First-principles data

crystal & symmetry & case & method & result & experiment \\
\hline
HoPO4 & I41/amd & - & optB88-vdW & unit cell dimension a 6.888 Å; cell parameter along the c axis 6.044 Å & a = 6.877, c = 6.018 Å (xenotime, single crystal, single-crystal X-ray diffraction) \\
molybdenum oxide dichloride & C2/m & - & DFT-PBEsol & atomic volume 20.0 Å^3/atom & - \\
Tl$_3$AsS$_4$ & Pnma & on the r2SCAN+rVV10 structure & LC-ωPBE & theoretical band gap E$_g$ 6.62 eV & band gap = 1.8 eV \\
zinc-blende BP & F-43m & - & BLYP & total (electronic + ionic) dielectric constant 8.9 & static permittivity = 11 (zincblende, 300 K) \\
chalcopyrite CdSnP2 & I-42d & - & BEEF-vdW & P-wave velocity 4.49 km/s; shear wave velocity 2.47 km/s; Θ$_D$ 272 K & Debye temperature = 264 K (chalcopyrite) \\
bytízite (Cu$_3$SbSe$_3$) & - & - & r2SCAN+rVV10 & ΔE$_f$ -0.17 eV/atom & formation enthalpy = -164 kJ/mol (at 298 K, by electromotive force measurements) \\
rock-salt potassium bromide & Fm$\bar{3}$m & - & r2SCAN0 & total (electronic + ionic) dielectric constant 4.7 & static permittivity = 4.78 (bulk) \\
PbAlO(BO$_3$) & Pnma & - & optB86b-vdW & C$_{33}$ 155 GPa; C$_{44}$ 89.7 GPa; C$_{66}$ 55.6 GPa & - \\